DFT results

With PBE, we obtain for Zr2Hf3C2N3 in Cm, #8 (+3% biaxial strain in the (100) plane) a unit-cell parameter a of 10.73 angstrom, a cell parameter along the b axis of 3.355 angstrom, a cell length c of 8.230 angstrom, a density ρ of 10.20 g/cm³, a mean distance to the closest neighbouring atom of 2.291 angstrom and a shortest Zr–neighbor distance in the first coordination shell of 2.327 angstrom. Calculations on Mn2FeCo in P4/mmm with TPSS yield a computed band gap Eg of 0.00 eV. Calculations on Zr2PbBaO6 in Amm2, #38 with SevenNet-0 (machine-learned potential) (remark: without LO-TO splitting) yield a top zone-centre optical mode of 691 cm^-1. Calculations on 2H-GeC (started as wurtzite) with r2SCAN yield a density ρ of 5.892 g/cm³, a mean distance to the closest neighbouring atom of 1.976 angstrom, a unit-cell parameter a of 3.222 angstrom, a cell length c of 5.305 angstrom and a smallest separation between any germanium atom and another atom of 1.976 angstrom. Measurements on FeBr2 (P-3m1) find a volume of 25.63 Å³/atom (293 K, diffraction). With LDA, we obtain for CdI2-type FeBr2 in P-3m1, #164 a volume of 22.5 Å³ per atom. With rev-vdW-DF2, we obtain for Y2GaBN4 in Pmm2, #25 a formation energy per atom of -0.72 eV per atom. With PBEsol, we obtain for GaB2Al3N6 in P31m, #157 a hole effective mass (harmonic mean over directions) of 0.705 m_e. With PBEsol, we obtain for ScAs2S4I in P4/mmm (on the lattice of ScSb2S4I) an electronic density of states near the Fermi level (within about 0.2 eV) of 0.472 states/eV per atom. Experiment gives Ag (Fm-3m) a volume of 17.06 Å³/atom (diffraction). With PBE, we obtain for face-centered cubic Ag a volume of 17.8 Å³ per atom. Calculations on PbGe2SiO8 in P2, #3 with PBE (remark: doubtful) yield a mean high-frequency relative permittivity of 5.660 and a polarization-averaged long-wavelength refractive index of 2.379. Calculations on Si2GeO6 in C222, #21 (+2% uniaxial strain along [100]) with PBE0@PBE yield a computed minimum vertical band gap of 7.412 eV. Calculations on ordered NbS0.75Se1.25 in P3m1, #156 (-3% biaxial strain in the (0001) plane) with PBE+D3(BJ) yield an E_strain of 24.75 meV per atom and an average in-plane stress (tensile positive) of -6.884 GPa.